Calculated properties

Task: estimate the PBEsol result for tetragonal Al2GaBAs4 in P-42m (-1.2% (001) biaxial strain).
Answer: CBM effective mass 0.23 m0

Task: estimate the PBEsol result for tetragonal strontium lead titanium oxide (Sr2PbTiO6) in P4/mmm.
Answer: CBM effective mass 0.31 m0

Task: estimate the LDA result for monoclinic SnPI in Cm (sheared by +2.25% between the [010] and [001] axes) (remark: doubtful).
Answer: CBM effective mass 0.24 m0

Q: What does GLLB-SC give for a sheet of BaBi2Te4?
A: The CBM effective mass is 0.15 m0.

Q: What does LDA give for HfNiSi in F-43m (+1.5% biaxial strain in the (001) plane) (remark: doubtful)?
A: The CBM effective mass is 0.70 m0.

Task: estimate the r2SCAN result for orthorhombic SrBiO2I in Cmcm (-0.5% uniaxial strain parallel to [100]).
Answer: CBM effective mass 0.56 m0

Task: estimate the PBEsol result for ZrGeSiO6 in P2 (at 10 GPa).
Answer: CBM effective mass 0.62 m0

Task: estimate the PBEsol+D3(BJ) result for a sheet of antimony(III) telluride.
Answer: CBM effective mass 0.09 m0

Q: What does PBE give for monoclinic copper scandium aluminum oxide (Cu3Sc2AlO6) in C2/m (remark: doubtful)?
A: The CBM effective mass is 1.12 m0.

Task: estimate the r2SCAN result for CrAsO4 in Cmcm (remark: not the ground state).
Answer: CBM effective mass 0.66 m0

Task: estimate the AM05 result for Li3Hg2SbO6 in C2/m.
Answer: CBM effective mass 0.28 m0

Experimentally, SrTiO3 (Pm-3m) has an electron mass of 1.8 mₑ (roughly, a density-of-states mass, at light doping, below 9 K, from the electronic specific heat, on Nb-doped single crystals).
Task: estimate the PBEsol result for cubic STO in Pm-3m.
Answer: CBM effective mass 0.54 m0

Q: What does RPBE give for rhombohedral Ga5Al2PAs6 in R3m?
A: The CBM effective mass is 0.07 m0.

Q: What does PBE+D3(BJ) give for monoclinic ordered WS1.2Se0.8 in Cm (-2.4% biaxial (001) strain at constant perpendicular cell length) (remark: doubtful)?
A: The CBM effective mass is 0.46 m0.

Measurements on RbI (Fm-3m) find an electron mass of 0.72 m_e (polaron mass, cyclotron resonance).
Q: What does PBEsol give for rock-salt rubidium iodide?
A: The CBM effective mass is 0.33 m0.

When unstrained ZnSe (F-43m) is measured, the electron mass is 0.16 m_e (zone-centre band edge, estimated for 0 K).
Task: estimate the RPBE result for 6H-zinc selenide (+3% uniaxial strain parallel to [1-100]).
Answer: CBM effective mass 0.11 m0